First-principles data

Calculations on Au1 Sn3 [Pm-3m] with DFT (PBE) yield a D_calc of 9.165 g/cm3, an avg. NN distance r_NN of 3.284 Å, a length of lattice vector a of 4.645 Å and a mean Au-site bond distance (CN = 12) of 3.284 Å.
Calculations on zinc-blende Si0.5Sn0.5 with DFT (PBE) yield a calculated band gap E_g of 0.36 eV.
With MACE-MPA-0 (machine-learned potential), we obtain for Co2PBr [P-6m2] (-0.5% biaxial strain in the (0001) plane) a lowest Γ-point phonon frequency excluding acoustic modes (imaginary reported as negative) of 58.17 1/cm.
With DFT (PBE), we obtain for ordered Rb0.6Na0.4Br [I4/mmm] (same cell size and shape as K3Na2Br5) (remark: without LO-TO splitting) a top zone-centre optical mode of 162 1/cm.
With DFT (LDA), we obtain for Hf2 N5 W2 [C2/m] a formation energy from the elements of -1.39 eV per atom.
With DFT (PBEsol), we obtain for Co1 Ni1 Ru2 Si8 [Cm] (-1% uniaxial deformation along [001]) a volume of 13.5 Å³/atom.
With PET-OMat-S (machine-learned potential), we obtain for Cd1 Mg2 O6 Zn3 [Pmmm] (biaxially strained by +0.8% in the (001) plane) an E_strain of 1.211 meV/atom and a mean biaxial stress (tension positive) of 2.245 GPa.
Experiment gives As2 Zn3 (α) a band gap of 0.93 eV (298 K). With PBE+D3, we obtain for As2 Zn3 [Pn-3m] a calculated band gap E_g of 0.00 eV.
Calculations on Heusler LuCu2In [Fm-3m] (at 15 GPa) with PET-MAD-S 1.6 (machine-learned potential) yield a lowest Γ-point phonon frequency excluding acoustic modes (imaginary reported as negative) of 154.3 1/cm.
With DFT (PBEsol), we obtain for ordered CuIn0.5Ga0.5O2 [P-3m1] (sheared by +3.38% between the [1-100] and [0001] axes) a calculated band gap E_g of 0.45 eV.
With SevenNet-0 (machine-learned potential), we obtain for CuAu-type NiPt an elastic stiffness constant C44 of 98.21 GPa, a Poisson's ratio ν_H in the Hill approximation of 0.364, an isotropic aggregate V_P of 4.594 km/s, a v_t (polycrystal) of 2.123 km/s and a Debye temperature (elastic) of 299.8 K.
With PW91, we obtain for Ir a N(E) within ~0.2 eV of E_F of 0.892 states/eV per atom and a mean Fermi velocity ⟨v_F⟩ of 8.060 10⁵ m/s.
Calculations on GeSi3O8 [Immm] (+0.75% biaxial strain in the (001) plane) with GW (G0W0 from PBEsol) yield a calculated direct band gap of 6.376 eV.
Calculations on As1 Br1 Zn2 [R-3m] with rSCAN (remark: doubtful: it includes the strain energy of another functional's geometry) yield a formation energy from the elements of -0.35 eV per atom.
With DFT (PBE), we obtain for Nb1 O4 Ti1 [Cmmm] (sheared by +3.38% between the [010] and [001] axes) a calculated band gap E_g of 0.00 eV.
Calculations on C1 Na6 S1 [R-3m] with DFT (PBEsol) yield a length of lattice vector a of 4.808 Å, a cell parameter along the c axis of 23.31 Å, a D_calc of 1.943 g/cm3 and an avg. NN distance r_NN of 2.708 Å.
With DFT (PBE), we obtain for Ag6 Bi1 Sb1 Se6 [R3] (sheared by +4.5% between the [11-20] and [1-100] axes) an electron effective mass m* of 0.46 m₀.
Calculations on Al2 In1 N4 Y1 [P-42m] with DFT (PBE) yield a volume of 13.7 Å³/atom.
With DFT (PBE), we obtain for ScTaO4 [Cmmm] a hole effective mass (harmonic mean over directions) of 2.234 m₀.
Experiment gives YZn (Pm-3m) a volume of 22.56 Å³/atom (diffraction). With DFT (PBE), we obtain for B2 YZn [Pm-3m] a volume of 22.5 Å³/atom.
With GFN1-xTB (tight binding), we obtain for Mo2 Nb1 Se8 W1 [Imm2] ((010) biaxial strain, ε_∥ = +1.5%, ε_⊥ = 0) a N(E) within ~0.4 eV of E_F of 0.329 states/eV per atom.
Calculations on Hf1 S3 [P21/m] (biaxially strained by +1.5% in the (001) plane) with PBE+D3(BJ) (remark: doubtful) yield a low-frequency dielectric constant of 10.9.
Calculations on ordered Hf0.25Ti0.75O2 [Cmmm] (+2% uniaxial deformation along [100]) with DFT (PBEsol) (remark: doubtful) yield an electron effective mass m* of 0.88 m₀.
Calculations on Pd1 Se2 [Pa-3] with PET-OMAD-S (machine-learned potential) yield a lowest Γ-point phonon frequency excluding acoustic modes (imaginary reported as negative) of 54.43 1/cm.